Computed values

PBEsol run on antifluorite rubidium selenide finished: volume per atom = 42.0 Å³/atom [observed: volume 42.97 Å³/atom (diffraction)]
PET-OMAD-S (machine-learned potential) run on B3 Ta4 (R3m, No. 160) finished: volume per atom = 13.1 Å³/atom